Calculations on Mg3CdSSeTe2 (Cm, No. 8) (at a pressure of 1 GPa) with DFT (LDA) yield a volume per atom of 28.0 Å3/atom.

Calculations on Al4TiSnO10 (Amm2) with r2SCAN+D3(BJ)-ATM yield a volume per atom of 10.5 Å3/atom.

With PET-MAD-S 1.6 (machine-learned potential), we obtain for monoclinic WO3 (P21/c) (+2% uniaxial strain along [010]) a volume per atom of 13.7 Å3/atom. In experiments on unstrained WO3 (P21/c), the volume is 13.24 Å³/atom (diffraction).

Calculations on MgYAlSn2 (P3m1, No. 156) with vdW-DF3-opt1 yield a volume per atom of 25.7 Å3/atom.

Calculations on LiTaN2 (I-42d, No. 122) with MS-B86bl yield a volume per atom of 13.4 Å3/atom.

With DFT (PBEsol), we obtain for ZrSc3Fe2Pd2 (I4mm, No. 107) a volume per atom of 16.1 Å3/atom.

With DFT (r2SCAN), we obtain for CsLiSnBr2Cl4 (C2) a volume per atom of 33.9 Å3/atom.

With PET-OMat-S (machine-learned potential), we obtain for Tl3TaS4 (I-43m, No. 217) a volume per atom of 30.2 Å3/atom. In the lab, it shows a volume of 28.20 Å³/atom (diffraction).